| Formula | Symmetry | Theory | Result | observed |
|---|---|---|---|---|
| V5Al | Cmmm | r2SCAN meta-GGA | DOS at E$_{F}$ 0.79 per eV per atom | - |
| beta-quartz GeO2 | P6222 | r2SCAN meta-GGA | ⟨q$_{Bader}$⟩(Ge) 2.61 e; ⟨q$_{Bader}$⟩(O) -1.31 e | - |
| Sr12MgZn5 | Immm | r2SCAN meta-GGA | plasma frequency 1.88 eV; r.m.s. Fermi speed 2.69 ×10⁵ m/s; λ × ρ$_{0}$ 41.1 ×10⁻¹⁶ Ω m²; lowest plasma frequency ω$_{p}$ 1.72 eV; plasma frequency along the direction where it is highest 2.00 eV; ρλ product along the best axis 35.7 ×10⁻¹⁶ Ω m² | - |
| rhombohedral InTl$_{2}$CsCl$_{6}$ | R-3 | r2SCAN+rVV10 | EFG tensor eigenvalue V$_{zz}$ for Cs 8.18 ×10²¹ V/m²; EFG asymmetry parameter η at the Cs site 0.00; magnitude of the Cs quadrupole coupling constant 0.678 MHz; highest zero-field quadrupole resonance frequency of the Cs nuclei 0.145 MHz; EFG tensor eigenvalue V$_{zz}$ for Tl -0.39 ×10²¹ V/m²; EFG asymmetry parameter η at the Tl site 0.00 | - |
| orthorhombic Ga$_{2}$Au$_{2}$Ca$_{5}$ | Cmce | r2SCAN meta-GGA | EFG tensor eigenvalue V$_{zz}$ for Ga -5.83 ×10²¹ V/m²; EFG asymmetry parameter η at the Ga site 0.22; magnitude of the Ga quadrupole coupling constant 24.1 MHz; highest zero-field quadrupole resonance frequency of the Ga nuclei 12.2 MHz | - |
| tetragonal CuPt$_{3}$Zr$_{2}$Si$_{4}$ | P-4m2 | r2SCAN meta-GGA | second-order elastic constant C$_{11}$ 259 GPa; second-order elastic constant C$_{12}$ 136 GPa; second-order elastic constant C$_{13}$ 143 GPa; second-order elastic constant C$_{33}$ 319 GPa; second-order elastic constant C$_{44}$ 87.3 GPa; second-order elastic constant C$_{66}$ 86.7 GPa | - |
| tetragonal Rh$_{7}$Sr$_{2}$P$_{6}$ | P-42$_{1}$m | r2SCAN meta-GGA | compression modulus 142 GPa | - |
| Sr3Ga3Al2 | Pnma | r2SCAN meta-GGA | EFG tensor eigenvalue V$_{zz}$ for Al 0.54 ×10²¹ V/m²; EFG asymmetry parameter η at the Al site 0.33; magnitude of the Al quadrupole coupling constant 1.90 MHz; highest zero-field quadrupole resonance frequency of the Al nuclei 0.558 MHz | - |
| orthorhombic Bi$_{2}$SrS$_{4}$ | Pnma | r2SCAN+rVV10 | formation energy per atom -1.05 eV per atom | - |
| rhombohedral In$_{4}$CdMgS$_{8}$ | R3m | r2SCAN meta-GGA | Cd–S nearest-neighbor distance 2.50 Å; In–S nearest-neighbor distance 2.50 Å; Mg–S nearest-neighbor distance 2.56 Å | - |
| CaNi9Si3 | C2/m | r2SCAN meta-GGA | ε$_{2}$^inter(0.5 eV) 103; ε$_{2}$^inter(0.75 eV) 64; ε$_{2}$^inter(1 eV) 44; ε$_{2}$^inter(1.25 eV) 34; ε$_{2}$^inter(1.5 eV) 29; ε$_{2}$^inter(2 eV) 19 | - |
| cubic TiHfAmSrO$_{6}$ | F-43m | r2SCAN+U | solar absorptance α$_{s}$ (opaque) 83 %; visible light transmission (VLT) through a 10 nm film 94 %; ⟨ε$_{2}$^inter⟩ (800–2500 nm) 4.2 | - |
| CeBePuN3 | P21/m | r2SCAN meta-GGA | EFG tensor eigenvalue V$_{zz}$ for Be -0.39 ×10²¹ V/m²; EFG asymmetry parameter η at the Be site 0.10; magnitude of the Be quadrupole coupling constant 0.496 MHz; highest zero-field quadrupole resonance frequency of the Be nuclei 0.248 MHz | - |
| hexagonal RhCa$_{6}$Te$_{2}$ | P-62m | r2SCAN+rVV10 | compression modulus 37 GPa | - |
| monoclinic Ba$_{3}$Sb$_{2}$O$_{6}$ | C2/m | r2SCAN meta-GGA | V/N 18.8 Å³ per atom | Ba3Sb2O6 (P-1): volume = 20.26 Å³/atom (diffraction) |
| orthorhombic Sn$_{4}$PdLa | Cmcm | r2SCAN meta-GGA | volume-normalized absorption cross section of a small nanosphere in water (400–700 nm) 14 μm²/μm³; volume-normalized absorption cross section of a small nanosphere in water (700–1350 nm) 3.8 μm²/μm³ | - |